Simulation summary

PBE+D3(BJ) gives KLi3I4 (space group Pm-3m) a V/N of 31.1 Å^3/atom.
vdW-DF-cx gives B2 CoAl (space group Pm-3m, No. 221) (at 10 GPa) a V/N of 10.8 Å^3/atom.
r2SCAN meta-GGA gives TiMo₂ (space group I4/mmm, No. 139) a V/N of 15.7 Å^3/atom.
PET-OMAD-S (machine-learned potential) gives Cs₃Br₂Cl (space group P-3m1, No. 164) a V/N of 36.6 Å^3/atom.
PET-OMat-S+D3(BJ) (machine-learned potential) gives Cu₂InAlO₄ (space group R-3m, No. 166) a V/N of 11.9 Å^3/atom.
DFT (PBE) gives rock-salt LuS (space group Fm-3m, No. 225) a V/N of 19.4 Å^3/atom. Experiment gives LuS (Fm-3m) a volume of 19.21 Å³/atom (diffraction).
DFT-LDA gives BaSr2Hg3 (space group P-3m1) a V/N of 30.0 Å^3/atom.
DFT (PBEsol) gives cubic Ca₂Si a V/N of 29.7 Å^3/atom.
MACE-MPA-0 (machine-learned potential) gives ScInN₂ (space group P4/nmm, No. 129) a V/N of 12.3 Å^3/atom.
rSCAN gives half-Heusler TiNiGe a V/N of 14.7 Å^3/atom.
DFT-LDA gives ScAuO₂ (space group P6₃/mmc, No. 194) a V/N of 13.2 Å^3/atom.
DFT (PBEsol) predicts that MgO (space group Fm-3m, No. 225) has a V/N of 9.3 Å^3/atom. In experiments on it, the volume is 9.34 Å³/atom (300 K, diffraction).
CHGNet 0.3.0 (machine-learned potential) predicts that GaAl₂N₃ (space group I4/mmm, No. 139) (-2.25% biaxial strain parallel to (100)) has a V/N of 8.7 Å^3/atom.
DFT (PBEsol) predicts that fluorite-type CoSi2 (space group Fm-3m) (-1% uniaxial strain along [001]) has a V/N of 12.5 Å^3/atom. Experiment gives unstrained CoSi2 (Fm-3m) a volume of 12.87 Å³/atom (diffraction).
PET-OMat-S+D3(BJ) (machine-learned potential) gives rutile-type SiO₂ (at 4 GPa) a V/N of 7.8 Å^3/atom. Measurements on SiO2 (P42/mnm) at ambient pressure find a volume of 7.76 Å³/atom (diffraction).
PET-OMAD-S (machine-learned potential) gives hcp Mg a V/N of 22.4 Å^3/atom. Measurements on it find a volume of 23.79 Å³/atom (diffraction).
AM05 gives TiMo₂Al (space group P4/mmm, No. 123) a V/N of 15.4 Å^3/atom.
DFT (PBEsol) gives cristobalite-like BPO₄ (at 4.5 GPa) a V/N of 9.9 Å^3/atom. In experiments on BPO4 (I-4) at ambient pressure, the volume is 10.38 Å³/atom (diffraction).
DFT (PBEsol) predicts that B2 YTl has a V/N of 26.1 Å^3/atom. In experiments on it, the volume is 26.39 Å³/atom (diffraction).
DFT (PBEsol) gives Nb3CN2 (space group I4/mmm) a V/N of 10.7 Å^3/atom.
PET-OMat-S (machine-learned potential) gives CoTi₂ (space group Fm-3m, No. 225) a V/N of 16.2 Å^3/atom. Experiment gives CoTi2 (Fd-3m) a volume of 12.70 Å³/atom (diffraction).
PET-OMAD-S (machine-learned potential) predicts that CsCl-type LaCd (at 1 GPa) has a V/N of 28.4 Å^3/atom. Measurements on LaCd (Pm-3m) at ambient pressure find a volume of 29.66 Å³/atom (diffraction).
DFT-LDA predicts that rutile SnO2 (space group P42/mnm) (-2.4% biaxial strain in the (001) plane) has a V/N of 11.4 Å^3/atom. Measurements on unstrained SnO2 (P42/mnm) find a volume of 11.91 Å³/atom (diffraction).
WC gives CsCl-type ZrRu a V/N of 17.0 Å^3/atom. Experimentally, it has a volume of 17.21 Å³/atom (diffraction).